Simulation summary

We ran r2SCAN on TaGa3 (space group I4/mmm) and found that its volume is 15.6 Å³/atom. In the lab, it shows a volume of 16.05 Å³/atom (diffraction).
When orthorhombic Na$_{2}$CuO$_{2}$ (space group Cmc2$_{1}$) is calculated with r2SCAN, the volume is 12.1 Å³/atom.
We ran r2SCAN+rVV10 on ZrSnTe4 (space group Cmc21) and found that its volume is 32.0 Å³/atom.
When tetragonal Fe$_{3}$Ni$_{2}$ (space group P4/mmm) is calculated with r2SCAN, the volume is 11.3 Å³/atom.